KBBF (KBe$_2$BO$_3$F$_2$) was studied in SevenNet-l3i5 (machine-learned potential), where its mean atomic volume equals 12.4 Å^3/atom. Measurements on KBe2BO3F2 (R32) find a volume of 11.78 Å³/atom (diffraction).
Within DFT (PBEsol), Ge1 O6 Si2 [C222, no. 21] (-1.6% biaxial strain parallel to (001)) is found to have an energy relative to the unstrained structure of 2.824 meV/atom and a mean biaxial stress (tension positive) of -1.844 GPa.
Ca1 Cd1 Mg2 Se4 [Cm, no. 8] was studied in PBE+D3 (remark: doubtful), where its hole effective mass m$_h$* harmonically averaged over directions equals 1.505 m0.
Cs1 Cu1 O2 [Cmcm, no. 63] was studied in HSE03, where its calculated E$_g$^dir equals 2.900 eV.
Pt2MnGa [Fm-3m] was studied in WC, where its electronic density of states near the Fermi level (within about 0.2 eV) equals 0.518 states/eV per atom, its average band velocity magnitude at E$_F$ equals 6.026 10⁵ m/s, its spin polarization around the Fermi energy equals -18.36 % and its maximum atom-resolved spin moment equals 3.591 Bohr magnetons.
Within DFT (PBEsol), a freestanding sheet of tin(II) oxide (SnO) is found to have an average in-plane Young's modulus of the sheet of 25.84 N/m.
Within r2SCAN meta-GGA, GeVCSn [P3m1] is found to have a calculated E$_{gap}$ of 0.00 eV.
Nb6AlSb [Pm-3] was studied in DFT (PBEsol), where its mean atomic volume equals 17.9 Å^3/atom.
Co3 Cu1 [I4/mmm, no. 139] was studied in AM05, where its electronic density of states near the Fermi level (within about 0.2 eV) equals 1.333 states/eV per atom, its average band velocity magnitude at E$_F$ equals 2.347 10⁵ m/s, its spin polarization around the Fermi energy equals -76.14 % and its maximum atom-resolved spin moment equals 1.655 Bohr magnetons.
Within DFT (PBE), O6 Pb2 Sn1 Zr1 [P4/mmm, no. 123] (at 12 GPa) is found to have a mean atomic volume of 13.6 Å^3/atom.
Within PET-MAD-S 1.6 (machine-learned potential), Ca2 Cl1 P1 [P3m1, no. 156] is found to have a lowest ω$_{opt}$(Γ) (< 0 if imaginary) of 99.25 1/cm.
fergusonite yttrium orthotantalate [C2/c, no. 15] was studied in DFT (PBEsol), where its relative energy E$_{rel}$ (reference: P$\bar{4}$m2 structure) equals -197.7 meV/atom.
Within DFT (PBEsol), L12 LaSn3 [Pm-3m] is found to have a mean atomic volume of 26.5 Å^3/atom. As measured, it has a volume of 27.17 Å³/atom (diffraction).
Within WC, ordered Hf$_{0.5}$Zr$_{0.5}$NbO$_4$ [P$\bar{4}$m2, no. 115] (-3% biaxial strain parallel to (001)) (remark: doubtful) is found to have an electronic density of states near the Fermi level (within about 0.4 eV) of 0.546 states/eV per atom.
Au1 Na5 O2 S1 [P4/mmm, no. 123] (-1.6% biaxial strain parallel to (001)) was studied in DFT (PBE), where its lattice parameter a equals 4.518 Å, its unit-cell parameter c equals 8.624 Å, its mass per unit volume equals 3.546 g cm⁻³, its mean nearest-neighbour (NN) spacing equals 2.276 Å, its shortest bond length from S to its first coordination sphere equals 3.016 Å and its distance from sulfur to the furthest atom in its first coordination sphere equals 3.195 Å.
Within SevenNet-l3i5 (machine-learned potential), N2 Nb1 Ti1 [Pmm2, no. 25] is found to have a Voigt–Reuss–Hill shear modulus of 146.2 GPa, an isotropic Young's modulus in the Voigt–Reuss–Hill (VRH) scheme of 364.3 GPa, a Voigt-Reuss-Hill Poisson ratio ν$_{VRH}$ of 0.246, a longitudinal sound speed in the polycrystalline material of 8.082 km s⁻¹, a transverse elastic wave velocity in the polycrystal of 4.690 km s⁻¹ and an elastic Debye temperature θ$_D$ of 706.6 K.
Within LAK, Co2Ru2GeSi3 [Pm] is found to have a net spin moment of 0.25 μB per atom.
ordered In$_{0.5}$Sc$_{0.5}$N [P3m1, no. 156] was studied in GW (G0W0@LDA), where its calculated E$_g$^dir equals 2.325 eV.
AuTe2I [Pmma] (+3% shear strain between [010] and [100]) was studied in r2SCAN meta-GGA, where its mean nearest-neighbour (NN) spacing equals 2.887 Å, its shortest bond length from Au to its first coordination sphere equals 2.707 Å and its distance from gold to the furthest atom in its first coordination sphere equals 2.718 Å.
ordered MgS$_{0.2}$Te$_{0.8}$ [R3m, no. 160] was studied in PET-OMat-S (machine-learned potential), where its Voigt–Reuss–Hill shear modulus equals 12.10 GPa, its isotropic Young's modulus in the Voigt–Reuss–Hill (VRH) scheme equals 32.63 GPa, its C11 equals 54.18 GPa, its C12 equals 27.54 GPa, its C13 equals 23.58 GPa and its C33 equals 64.74 GPa.
ordered ZnS$_{0.1}$Se$_{0.8}$Te$_{0.1}$ [Cm, no. 8] was studied in DFT (PBEsol), where its effective mass of electrons equals 0.10 m0.
Ga1 Nb1 Te4 [P2/m, no. 10] was studied in DFT (PBEsol), where its electronic density of states near the Fermi level (within about 0.2 eV) equals 0.538 states/eV per atom.
Within DFT (PBEsol), ordered Cs$_{0.8}$Rb$_{0.2}$F [C2/m, no. 12] is found to have a mean atomic volume of 24.5 Å^3/atom.
RuNiSnSi [Pmn21] was studied in DFT (PBE), where its distance from ruthenium to the furthest atom in its first coordination sphere equals 2.403 Å.
A freestanding sheet of tin(II) selenide (SnSe) (biaxial strain ε$_∥$ = +1%) was studied in HSE06@PBE, where its calculated E$_{gap}$ equals 1.45 eV.
Within rSCAN, Al3 Sn1 [P6$_3$/mmc, no. 194] is found to have an electronic density of states near the Fermi level (within about 0.2 eV) of 0.489 states/eV per atom.
ordered Sb$_2$Se$_{1.5}$S$_{1.5}$ [Pmn2$_1$, no. 31] (-1.6% biaxial strain parallel to (010)) was studied in PET-MAD-S 1.6+D3(BJ) (machine-learned potential), where its mean atomic volume equals 25.9 Å^3/atom.
Ag1 Ni2 Sn1 [Fm$\bar{3}$m, no. 225] was studied in DFT-LDA, where its electronic density of states near the Fermi level (within about 0.2 eV) equals 0.554 states/eV per atom and its average band velocity magnitude at E$_F$ equals 6.269 10⁵ m/s.
Ge2 Sc2 Te5 [R3m, no. 160] (at 0.5 GPa) was studied in rev-vdW-DF2, where its lattice parameter a equals 4.070 Å, its unit-cell parameter c equals 53.35 Å, its mass per unit volume equals 5.683 g cm⁻³, its mean nearest-neighbour (NN) spacing equals 2.837 Å, its shortest bond length from Te to its first coordination sphere equals 2.780 Å and its distance from tellurium to the furthest atom in its first coordination sphere equals 3.011 Å.
Within DFT (PBEsol), Sr2HgH6 [I4/mmm] is found to have an E$_{form}$ of -0.30 eV/atom.
Within HSE06 hybrid DFT, As1 P1 Ru1 [Pmn2$_1$, no. 31] (uniaxial ε_[001] = -2.25%, ε$_⊥$ = 0) is found to have a calculated E$_g$^dir of 1.466 eV.
Within DFT (PBE), Hg-1223 (HgBa$_2$Ca$_2$Cu$_3$O$_8$) (+0.5% biaxial strain parallel to (001)) is found to have an energy relative to the unstrained structure of 0.507 meV/atom and a mean biaxial stress (tension positive) of 1.268 GPa.